First-principles data

Within DFT (PBEsol), InGa3Al2P2As4 (#1) is found to have a formation energy per atom of -0.36 eV per atom. Ti2Ru2IrRhAl2 (I4mm) was studied in DFT-LDA (remark: doubtful: it includes the strain energy of another functional's geometry), where its formation energy per atom equals -0.88 eV per atom. Li2La2Si3 (Cmcm) was studied in DFT (PBEsol), where its formation energy per atom equals -0.65 eV per atom. Within DFT (PBEsol), W2MoSi6 (#21) is found to have a formation energy per atom of -0.45 eV per atom. A sheet of VSnS4 (P2/m) (1 layer) was studied in PBE+D3(BJ), where its formation energy per atom equals -0.54 eV per atom. Within PET-OMat-S (machine-learned potential), Si2GeSn (Cm) is found to have a formation energy per atom of 0.31 eV per atom. Within MACE-MPA-0 (machine-learned potential), Sc2AlInO6 (#8) is found to have a formation energy per atom of -2.95 eV per atom. Hg2AlIn3Se8 (C2) was studied in DFT (PBEsol), where its formation energy per atom equals -0.49 eV per atom. Within SevenNet-0 (machine-learned potential), Li8SeS3O16 (#1) is found to have a formation energy per atom of -1.82 eV per atom. TaNbN2 (#187) was studied in PET-OMAD-S (machine-learned potential), where its formation energy per atom equals -1.32 eV per atom. IrPtGeSi (#31) was studied in PET-MAD-S 1.6 (machine-learned potential), where its formation energy per atom equals -0.58 eV per atom. Cd2SiO4 (Fd-3m) was studied in DFT (PBEsol), where its formation energy per atom equals -1.79 eV per atom. Within optB88-vdW, Sc2AlInN4 (#65) is found to have a formation energy per atom of -1.54 eV per atom. beta-silicon nitride (#176) was studied in WC, where its formation energy per atom equals -1.35 eV per atom. Experiment gives it a formation enthalpy of -828 kJ/mol (powder, 298.15 K, fluorine combustion calorimetry). α-cristobalite silica was studied in DFT (PBE) (remark: doubtful: it includes the strain energy of another functional's geometry), where its formation energy per atom equals -2.79 eV per atom. As measured, it has a formation enthalpy of -906.9 kJ/mol (α-cristobalite, 298 K). Within MACE-MPA-0 (machine-learned potential), GaScPN (#119) is found to have a formation energy per atom of -0.64 eV per atom. SnGe3 (#31) was studied in PET-OMat-S (machine-learned potential), where its formation energy per atom equals 0.03 eV per atom. Ga4PN3 (#156) was studied in DFT (PBEsol) (remark: doubtful: it includes the strain energy of another functional's geometry), where its formation energy per atom equals -0.37 eV per atom. Within DFT (PBE), β-tin nitride (#176) (remark: doubtful: it includes the strain energy of another functional's geometry) is found to have a formation energy per atom of 0.45 eV per atom. Within r2SCAN meta-GGA, In3GaAl2P6 (P1) is found to have a formation energy per atom of -0.51 eV per atom. Within DFT (PBEsol), MnFeIn4O8 (#216) (remark: not the ground state) is found to have a formation energy per atom of -1.43 eV per atom. Within DFT (PBE), ZrV2N3 (#164) (remark: doubtful: it includes the strain energy of another functional's geometry) is found to have a formation energy per atom of -1.23 eV per atom. GaAl2 (#15) was studied in MACE-MPA-0 (machine-learned potential), where its formation energy per atom equals 0.02 eV per atom. HfTi2N3 (#164) was studied in DFT-LDA (remark: doubtful: it includes the strain energy of another functional's geometry), where its formation energy per atom equals -2.40 eV per atom. HfTiSi4 (#22) was studied in PET-OMat-S (machine-learned potential), where its formation energy per atom equals -0.48 eV per atom. HfSnSe4 (#7) was studied in DFT (PBE), where its formation energy per atom equals -0.69 eV per atom. A two-dimensional structure of In4Te2SeS was studied in r2SCAN meta-GGA, where its formation energy per atom equals -0.56 eV per atom. Within SevenNet-l3i5 (machine-learned potential), TaNbW2Mo2 (#38) is found to have a formation energy per atom of -0.11 eV per atom. Within WC, AgBiBa6N2 (#187) is found to have a formation energy per atom of -0.77 eV per atom. Within r2SCAN+rVV10, a sheet of 2H-SnS2 (P-3m1) (1 layer) is found to have a formation energy per atom of -0.54 eV per atom. Within DFT (PBE), VNiF (#160) is found to have a formation energy per atom of -0.97 eV per atom. A sheet of TaZrS4 (P2/m) (1 layer) was studied in r2SCAN+rVV10 (remark: doubtful: it includes the strain energy of another functional's geometry), where its formation energy per atom equals -1.44 eV per atom.